We ran r²SCAN on the (101̄1) facet of Ba2 Pd6 Si1 (R3̄m) and found that its workfunction is 3.2 eV.
We ran r2SCAN+rVV10 on Ba5Ag6C32 (P-31m) and found that its E_form is -0.1 eV atom⁻¹.
We ran r²SCAN on La1 Li2 O7 Os2 (Cmc2₁) and found that its bulk elastic modulus is 131 GPa.
When S3 Se4 Ta17 (Pm) is calculated with r²SCAN, the ρ_calc is 13.28 g/cm3, the E_coh is 6.87 eV atom⁻¹ and the density of states at the Fermi level is 0.494 per eV per atom.
When KNaCaO2 (P-3m1) is calculated with r2SCAN+rVV10, the magnetization M is 0.0 μB per atom.
We ran the study of adsorption in HSE06+D4 (starting from r2SCAN's structures) on the (001) facet of Al7 Ru8 Si1 Ta2 (Amm2) and found that its H* adsorption energy ΔE_ads (hybrid DFT, HSE06+D4) is -0.99 eV, its ΔE_ads(CO) at the HSE06-D4 level is -1.40 eV and its ΔΔE_ads(H − CO) with the D4-corrected HSE06 hybrid functional is 0.41 eV.
We ran r²SCAN on N30 Pd8 Zr33 (I4/mmm) and found that its ρ_calc is 7.83 g/cm3, its decomposition energy (negative if stable) is 57 meV/atom, its E_coh is 6.85 eV atom⁻¹ and its density of states at the Fermi level is 0.35 per eV per atom.
When the (010) facet of ordered InSb₀.₂₅As₀.₂₅P₀.₅ (Pc) is calculated with r2SCAN+rVV10, the ionization potential is 5.0 eV.
We ran r2SCAN with independent particles and HSE06's gap, at long wavelengths on Bi7 Ca1 O32 V8 (P1) (gap: HSE06, wavelength: 589, thickness: 500) and found that its static refractive index in the independent-particle approximation is 2.43 and its IPA birefringence Δn(0) in the static limit is 0.069.
When LaFe2P2 (I4/mmm) is calculated with r²SCAN, the maximum local magnetic moment is 2.34 μ_B, the saturation magnetisation μ_0M_s is 0.00 T, the magnitude of the spin polarisation of the Fermi-level density of states is 0.00 % and the energy change from FM to the most stable non-FM ordering is -107 meV per magnetic atom.
We ran r²SCAN on Ag1 Ir1 Pr2 (P2₁/m) (no spin) (remark: 4f levels left out) and found that its theoretical Eg is 0.0 eV.
When the (310) facet of Hf1 Zr2 (Cmcm) is calculated with r²SCAN, the surface energy γ is 1.9 J m-2.
We ran r2SCAN+rVV10 on GdSnI8O23F (P1) and found that its ρ_calc is 5.07 g/cm3, its decomposition energy (negative if stable) is 53 meV/atom and its E_coh is 3.28 eV atom⁻¹.
We ran r2SCAN+rVV10 on CsScPt3 (P-3m1) and found that its E_form is -0.6 eV atom⁻¹.
We ran r²SCAN on Cu1 Si7 W4 (P4mm) and found that its shear modulus G is 141 GPa and its Young's modulus E is 351 GPa.
When As1 Nb1 O5 (P4/n) is calculated with r²SCAN, the ρ_calc is 4.67 g/cm3, the decomposition energy (negative if stable) is -49 meV/atom and the E_coh is 5.47 eV atom⁻¹.
We ran HSE06 on Cu1 Hf3 O24 V8 (P1̄) and found that its E_form is -2.7 eV atom⁻¹.
When monticellite (CaMgSiO4) (Pnma) is calculated with an estimate of Ce³⁺'s light (PBEsol ΔSCF and a learned potential's force constants, scaled to measurement), the estimated Eem (Ce³⁺, 5d→4f) is 3.19 eV.
When the (302) facet of As6 Hg1 Si3 Zn2 (I2₁2₁2₁) is calculated with r²SCAN, the surface energy γ is 0.7 J m-2.
When B2 TiRu (Pm3̄m) is calculated with r²SCAN, the bulk elastic modulus is 231 GPa.
When Ba4Sn3O10 (I4/mmm) is calculated with r²SCAN, the mean atomic volume is 15 Å3/atom.
We ran the study of adsorption in HSE06+D4 (starting from r2SCAN's structures) on the (0001) surface of LiBC (P63/mmc) (slab: large) and found that its H* adsorption energy ΔE_ads (hybrid DFT, HSE06+D4) is 0.35 eV.
We ran r²SCAN on hafnium tin carbide MAX phase (P6₃/mmc) and found that its E_form is -0.8 eV atom⁻¹.
Measurements on SrTiO3 (I4/mcm) find a band gap of 3.26 eV (perovskite, single crystal, 3 K, optical absorption). We ran DD-r2SCANH with spin-orbit coupling on tetragonal SrTiO3 (I4/mcm) and found that its theoretical Eg is 3.8 eV.
We ran r²SCAN on Ge23 Hf7 Nb42 (Pm) and found that its mean atomic volume is 18 Å3/atom.
We ran HSE06 on Ga3 O24 Sb1 Sc12 (R3) and found that its theoretical Eg is 3.8 eV.
We ran r2SCAN+U+rVV10 on nickel nitrate (R3̄) and found that its shear modulus G is 8 GPa and its Young's modulus E is 22 GPa.
When In1 N3 O2 P2 (Cm) is calculated with r²SCAN, the bulk elastic modulus is 152 GPa.
We ran r²SCAN on Sc1 Tc2 (Fd3̄m) and found that its shear modulus G is 33 GPa and its Young's modulus E is 93 GPa.
We ran r2SCAN+rVV10 on B2 Ba1 Mn1 O6 (R3̄) and found that its bulk elastic modulus is 120 GPa.
When the (121̄) facet of Ca1 Cu2 O4 Zr1 (P2/c) is calculated with r²SCAN, the surface energy γ is 0.8 J m-2.
We ran HSE06+D3 on As1 Br1 S1 (P2₁/c) and found that its E_form is -0.3 eV atom⁻¹.